[DFT (PBEsol)] VNi2 [Cmcm]: net spin moment = 0.16 μ_B/atom
[DFT (PBEsol)] tetragonal CaFe2Si2N [I4/mmm, #139]: net spin moment = 0.45 μ_B/atom
[r2SCAN meta-GGA] cubic Mn2CoIn [F-43m, #216], (111) biaxial strain, ε = -1.5% (remark: not the ground state): net spin moment = 2.06 μ_B/atom [measured: unstrained Mn2CoIn (F-43m): saturation moment per atom = 0.475 μB (polycrystal, 5 K, SQUID)]
[TM] VFeRhPt [Pmmm] (remark: doubtful): net spin moment = 0.43 μ_B/atom